Simulation summary

When AuI (space group F-43m) is calculated with SevenNet-0+D3(BJ) (machine-learned potential), the average volume per atom is 33 Å^3/atom. Experiment gives AuI (P42/ncm) a volume of 32.48 Å³/atom (diffraction).
When GaAl2BP4 (space group Pm) (-2% biaxial strain in the (001) plane) is calculated with GFN1-xTB (tight binding), the average volume per atom is 19 Å^3/atom.